Computed values

Task: estimate the PBE result for NaBiZrTiO6 in Cm.
Answer: volume 16.6 Å³ per atom

Task: estimate the EAM (force field) result for Ta2WMo2 in Fmmm.
Answer: volume 16.6 Å³ per atom

Task: estimate the LDA result for SnGeSi4 in C2221, #20.
Answer: volume 22.1 Å³ per atom

Q: What does PBEsol give for RbSrCO3F in P-6m2?
A: The volume is 16.4 Å³ per atom.
When it is measured, the volume is 16.65 Å³/atom (293 K, diffraction).

Q: What does PBEsol give for HfZr2TiO8 in P-1?
A: The volume is 12.0 Å³ per atom.

Q: What does PBEsol give for TiSnSe4O12 in P-1?
A: The volume is 14.4 Å³ per atom.

Task: estimate the LDA+U result for Cu2CaO3 in Pmmn, #59.
Answer: volume 11.4 Å³ per atom

Task: estimate the SevenNet-0+D3(BJ) (machine-learned potential) result for TiHfPbSrO6 in Pmmm, #47.
Answer: volume 13.1 Å³ per atom

Task: estimate the PBE result for ordered Ba0.5Ca0.5Al3.5Ga0.5 in P2, #3.
Answer: volume 22.6 Å³ per atom

Q: What does PBEsol give for In4B2As3P3 in P1, #1?
A: The volume is 21.2 Å³ per atom.

Task: estimate the PET-OMat-S (machine-learned potential) result for Ni3Fe3CoMn in P-4m2, #115.
Answer: volume 11.2 Å³ per atom

Task: estimate the r2SCAN result for ordered Ta0.25Nb0.75S2 in Cmmm, #65.
Answer: volume 20.4 Å³ per atom

Task: estimate the PBEsol result for W2MoHf3N6 in P-62m, #189.
Answer: volume 10.6 Å³ per atom

Task: estimate the SevenNet-0+D3(BJ) (machine-learned potential) result for SnSi3O8 in P2.
Answer: volume 8.8 Å³ per atom

Task: estimate the PBEsol result for ordered Hf0.5Zr0.5C in R-3m, #166.
Answer: volume 12.5 Å³ per atom

Q: What does vdW-DF-C09 give for PtIr2Pd3Ge3 in Pm, #6?
A: The volume is 15.1 Å³ per atom.

Q: What does rev-vdW-DF2 give for cubic GeSe?
A: The volume is 22.3 Å³ per atom.
Experimentally, GeSe (Pnma) has a volume of 22.57 Å³/atom (diffraction).

Q: What does PBEsol give for CdSiBi2 in I-42d, #122?
A: The volume is 33.0 Å³ per atom.

Q: What does EAM (force field) give for FeNi3 in I4/mmm, #139?
A: The volume is 11.1 Å³ per atom.
Experimentally, FeNi3 (Pm-3m) has a volume of 11.14 Å³/atom (diffraction).

Task: estimate the PET-OMAD-S (machine-learned potential) result for GaCdPt in F-43m, #216.
Answer: volume 19.4 Å³ per atom

Q: What does PBEsol give for Al2CuMg in Cmcm, #63?
A: The volume is 16.2 Å³ per atom.
In experiments on Al2CuMg (Cmcm), the volume is 16.55 Å³/atom (diffraction).

Task: estimate the PBEsol result for ordered CdTe0.25S0.75 in P-43m, #215.
Answer: volume 27.0 Å³ per atom

Q: What does PBEsol give for NiBe in R-3m, #166?
A: The volume is 8.7 Å³ per atom.

Task: estimate the MACE-MPA-0 (machine-learned potential) result for ScVAl2 in Pmmm.
Answer: volume 16.6 Å³ per atom